Task: estimate the PBEsol result for monoclinic Mg2BN2Cl (C2/c).
Answer: volume 15 Å³ per atom
In experiments on Mg2BN2Cl (Pbca), the volume is 14.26 Å³/atom (diffraction).

Task: estimate the PBEsol result for hexagonal CaZnSi (P63/mmc) (remark: without LO-TO splitting).
Answer: top optical phonon 325 cm⁻¹

Task: estimate the SG4 result for tetragonal Ta4CoSi (I422) (-0.8% uniaxial deformation along [110]).
Answer: volume 15 Å³ per atom

Q: What does HSE12s give for tetragonal La2Pd2PBiO2 (P4mm) (pressure: 10 GPa)?
A: The volume is 18 Å³ per atom.

Task: estimate the LAK result for Mg3Zn5S5Se3 (P3m1) (remark: doubtful: it includes the strain energy of another functional's geometry).
Answer: energy of formation -1.2 eV per atom

Q: What does r2SCANh give for trigonal Cd2OSe (P3m1) (pressure: 1 GPa)?
A: The volume is 22 Å³ per atom.

Task: estimate the HSE06 result for orthorhombic MgZn3TeS2Se (Amm2).
Answer: energy of formation -0.9 eV per atom

Q: What does Buckingham (force field) give for anatase TiO2 (I41/amd) (+1.5% uniaxial strain along [100])?
A: The volume is 11 Å³ per atom.
In the lab, unstrained TiO2 (I41/amd) shows a volume of 11.36 Å³/atom (diffraction).

Task: estimate the PBEsol result for monoclinic NbO2 (C2/m).
Answer: density of states within about 0.4 eV of the Fermi level 0.388 states/eV per atom

Task: estimate the PBEsol result for trigonal TaV2SiC4 (P3m1) (ε_biax = -2% in the (10-10) plane) (remark: without LO-TO splitting).
Answer: top optical phonon 766 cm⁻¹

Task: estimate the LDA (VWN) result for cubic RbBaHgAs (F-43m).
Answer: hole mass (harmonic mean over directions) 0.446 m_e

Task: estimate the PBEsol result for orthorhombic TiGeSi2O8 (Immm) (ε_biax = +1.6% in the (001) plane).
Answer: lowest optical phonon at the zone centre (negative if imaginary) 115.1 cm⁻¹, mean electronic relative permittivity 4.901 and long-wavelength refractive index (mean over directions) 2.214

Task: estimate the PET-MAD-S 1.6 (machine-learned potential) result for Sc2TaNbGe2 (P-4m2).
Answer: lowest optical phonon at the zone centre (negative if imaginary) 112.8 cm⁻¹

Task: estimate the LDA result for GaAl4P2As3 (I-4m2).
Answer: energy of formation -0.5 eV per atom

Task: estimate the PET-OMat-S (machine-learned potential) result for orthorhombic TaTi3C4 (Cmmm) (remark: without LO-TO splitting).
Answer: top optical phonon 743 cm⁻¹

Task: estimate the r2SCAN+D4 result for monoclinic CaGa2O4 (P21).
Answer: mean electronic relative permittivity 3.215 and long-wavelength refractive index (mean over directions) 1.793
As measured, CaGa2O4 (phase not stated) has a refractive index of 1.778 (at 589 nm, greatest principal value).

Q: What does PET-OMAD-S (machine-learned potential) give for cubic Be3ZnSe4 (P-43m) (pressure: 4 GPa)?
A: The volume is 17 Å³ per atom.

Q: What does HSE06 give for RbAcS2 (P63/mmc)?
A: The energy of formation is -2.1 eV per atom.

Task: estimate the r2SCAN result for Ir5Ni (P4/mmm) (remark: without LO-TO splitting).
Answer: top optical phonon 253 cm⁻¹

Q: What does WC give for cubic ScTiCo4 (F-43m) (lattice parameters set to ScHfCo4 values)?
A: The theoretical band gap is 0.0 eV.

Task: estimate the BLYP result for tetragonal ScInAl2N4 (P-4m2).
Answer: hole mass (harmonic mean over directions) 1.042 m_e

Q: What does SevenNet-0 (machine-learned potential) give for monoclinic BaCaNi (P21/m) (remark: doubtful: it relaxed to a cell whose proportions differ from the given one's by over 8%)?
A: The energy of formation is -0.1 eV per atom.

Q: What does GW (G0W0 from r2SCAN) give for monoclinic Ag2CdSnSTe3 (Cm) (-2% uniaxial deformation along [010])?
A: The theoretical band gap is 0.5 eV.

Task: estimate the r2SCAN result for hexagonal Sc2TeSe (P-6m2).
Answer: density of states within about 0.2 eV of the Fermi level 0.666 states/eV per atom, mean Fermi velocity 2.878 10⁵ m/s, Drude plasma energy (mean over directions) 2.785 eV, Drude plasma energy (in the basal plane) 2.642 eV, Drude plasma energy (along c) 3.053 eV and resistivity times mean free path, ρλ (mean over directions) 23.36 10⁻¹⁶ Ω m²